Calculated properties

| formula | space group | case | theory | remark | result | expt. |
|---|---|---|---|---|---|---|
| ZrHfS$_{2}$Se$_{2}$ | Cm | uniaxially strained by +3% along [010], zero transverse strain | r2SCAN+D3(BJ) | - | minimum optical phonon frequency ω$_{min}$ at the Γ point (imaginary modes negative) 61.70 cm-1 | - |
| Zr2ZnAl | I4/mmm | - | HSE06 | - | N(E) within ~0.2 eV of E$_{F}$ 0.616 states/eV per atom; mean magnitude of the group velocity on the Fermi surface 4.338 10⁵ m/s | - |
| Cd5SeTe4 | R3m | -3% biaxial strain in the (0001) plane | HSE06 | - | calculated smallest valence-to-conduction band gap at the same k-point 1.156 eV; E(ε) − E(0) 14.82 meV per atom; average in-plane stress (σ$_{xx}$ + σ$_{yy}$)/2 (tensile > 0) -2.376 GPa | unstrained Cd5SeTe4 (alloy, F-43m): band gap = 1.43 eV (photoluminescence) |
| Sr3Ga2Se6 | I4/mmm | - | SevenNet-0 (machine-learned potential) | without LO-TO splitting | ω$_{max}$(Γ) 258 cm-1 | - |
| Ta$_{5}$Rh intermetallic | P4/mmm | biaxially strained by +2% in the (001) plane | optB86b-vdW | - | average volume per atom 17.5 Å3/atom | - |
| Ba$_{3}$Bi$_{2}$ intermetallic | P$\bar{3}$m1 | - | HSE06 | - | calculated smallest valence-to-conduction band gap at the same k-point 0.807 eV | - |
| Sn$_{5}$S$_{4}$Se | R$\bar{3}$m | - | PBEsol | - | Voigt–Reuss–Hill shear modulus 31.02 GPa; isotropic Young's modulus in the Voigt–Reuss–Hill (VRH) scheme 79.35 GPa; elastic constant C$_{11}$ 100.0 GPa; elastic constant C$_{12}$ 33.76 GPa; elastic constant C$_{13}$ 46.99 GPa; elastic constant C$_{33}$ 82.89 GPa | - |
| BaRu2GeAs | I4mm | - | r2SCAN | - | density 7.640 g/cm^3; ⟨d$_{NN}$⟩ 2.631 Å; length of lattice vector a 4.279 Å; cell parameter along the c axis 11.56 Å; mean distance d$_{avg}$ of the 22 nearest atoms from the Ba site 3.724 Å | - |
| LaLiO2 | R-3m | - | HSE06 | without LO-TO splitting | ω$_{max}$(Γ) 789 cm-1 | - |
| MgPtCuGa intermetallic | F$\bar{4}$3m | - | revTPSS | - | average volume per atom 14.3 Å3/atom | - |
| Cs2Au2Zn2Te3Se | Cm | - | BEEF-vdW | - | calculated band-gap energy 1.71 eV | - |
| CoBiSe | Pmn21 | on the lattice of CoBiTe | mBEEF | - | calculated band-gap energy 0.00 eV | - |
| B3As2Sb | Imm2 | +3% uniaxial strain along [010] | TM | - | average volume per atom 15.1 Å3/atom | - |
| SrPdMg intermetallic | P$\bar{6}$m2 | in the unit cell of SrPdIn | vdW-DF3-opt1 | - | N(E) within ~0.2 eV of E$_{F}$ 0.437 states/eV per atom; mean magnitude of the group velocity on the Fermi surface 6.355 10⁵ m/s | - |
| Nb3AlC | Pm-3m | - | r2SCAN | - | density 6.693 g/cm^3; ⟨d$_{NN}$⟩ 2.321 Å; length of lattice vector a 4.288 Å; mean distance d$_{avg}$ of the 2 nearest atoms from the Nb site 2.144 Å | - |
| magnesium titanium boride (MgTi$_{2}$B$_{6}$) | P6/mmm | - | HSE06 | - | calculated band-gap energy 0.00 eV | - |